DFT results

Formula & Space group & System & Theory & Remark & Result & observed \\
\hline
trigonal GaInScN$_{3}$ & P3m1 & +1.5% uniaxial strain along [1-100] & MS2 & - & calculated smallest direct gap 0.812 eV & - \\
orthorhombic Ta$_{2}$TiHfO$_{8}$ & C222 & - & DFT-HSE06 & - & largest spin moment on one atom 0.707 μB & - \\
tetragonal CuCo$_{2}$ & I4/mcm & - & DFT-PBEsol & - & energy of formation 0.4 eV/atom & - \\
orthorhombic SnZnAg$_{2}$S$_{4}$ & Pmn2$_{1}$ & - & DFT (LDA) & - & hole mass (harmonic mean over directions) 0.236 m_e & - \\
TaAsBr & - & nanosheet & DFT-PBEsol & doubtful & work function 3.9 eV & - \\
trigonal Ge$_{3}$Si & P3m1 & +2.4% uniaxial strain along [11-20] & DFT-PBE & doubtful: the gap is so narrow that the bands may be crossed or inverted & calculated smallest direct gap 0.040 eV & - \\
orthorhombic SnO$_{2}$ & C222$_{1}$ & - & DFT-PBE & doubtful & hole mass (harmonic mean over directions) 7.136 m_e & - \\
hexagonal MoTaSe$_{4}$ & P$\bar{6}$m2 & - & LDA+SOC & - & density of states within about 0.2 eV of the Fermi level 0.409 states/eV per atom & - \\
zinc-blende AlP & F$\bar{4}$3m & +2% biaxial strain in the (111) plane & DFT-PBE & - & calculated smallest direct gap 2.770 eV & unstrained AlP (cubic, F-43m): smallest direct gap 3.6 eV (4.2 K, at Γ point) \\
monoclinic NiPtGeSi & P2$_{1}$/m & - & DFT-PBE & - & energy of formation -0.5 eV/atom & - \\
cubic Al$_{2}$W & Fm$\bar{3}$m & - & PW91 & - & density of states within about 0.2 eV of the Fermi level 1.154 states/eV per atom; mean Fermi velocity 3.768 10⁵ m/s & - \\
ZrVN2 & P-6m2 & - & DFT-PBE & - & volume 10 Å³/atom & - \\
trigonal Ni$_{2}$Pt & P$\bar{3}$m1 & - & DFT-PBEsol & - & net moment 0.5 μB/atom & - \\
trigonal Nb$_{2}$SnPtSe$_{8}$ & P3m1 & - & rev-vdW-DF2 & - & volume 23 Å³/atom & - \\
cubic Al$_{2}$NiLi & Fm$\bar{3}$m & - & WC & - & lowest optical phonon at the zone centre (negative if imaginary) 216.9 cm⁻¹ & - \\
tetragonal Na & I4/mmm & - & DFT-PBEsol & - & elastic constant C13 7.31 GPa; elastic constant C33 9.09 GPa; elastic constant C44 6.25 GPa; Poisson's ratio (Hill average) 0.341 & Na (Im-3m): Poisson's ratio 0.34 \\
2H-AlCuO$_{2}$ & - & - & PET-MAD-S 1.6 (machine-learned potential) & without LO-TO splitting & top optical phonon 831 cm-1 & AlCuO2 (rhombohedral delafossite, R-3m): highest zone-centre phonon 767.2 cm⁻¹ (Raman spectroscopy) \\
Na4Li2Mn3O6 & C2/c & - & PBE+U & - & energy of formation -1.8 eV/atom & - \\
tetragonal InLiO$_{2}$ & P4/nmm & +0.75% biaxial strain in the (001) plane & PBE+D3(BJ) & - & lattice constant a 3.349 Å; lattice constant c 8.325 Å; density 5.470 g/cm³; mean distance to the nearest neighbour 1.986 Å; shortest distance from In to its first shell of neighbours 1.974 Å; longest distance from In to its first shell of neighbours 2.400 Å & - \\
tetragonal ZrPbO$_{3}$ & P4mm & +2.4% biaxial strain in the (100) plane & rVV10 & doubtful & hole mass (harmonic mean over directions) 0.604 m_e & - \\
Sr2HfPbO6 & Amm2 & - & DFT-PBE & - & calculated smallest direct gap 1.687 eV & - \\
trigonal TaSiC$_{2}$ & P3m1 & - & RPBE & - & density of states within about 0.2 eV of the Fermi level 0.283 states/eV per atom & - \\
orthorhombic Co$_{5}$Ir & Amm2 & at 1.5 GPa & DFT-PBE & - & longest distance from Ir to its first shell of neighbours 2.586 Å; change in volume -0.688 % & - \\
cubic Ga$_{2}$CrMn & Fm$\bar{3}$m & +2.25% shear strain between [110] and [001] & DFT (LDA) & - & mean Fermi velocity 3.206 10⁵ m/s; spin polarisation near the Fermi level -52.87 %; largest spin moment on one atom 1.997 μB; energy relative to the unstrained cell 1.800 meV/atom; shear stress 2.088 GPa & - \\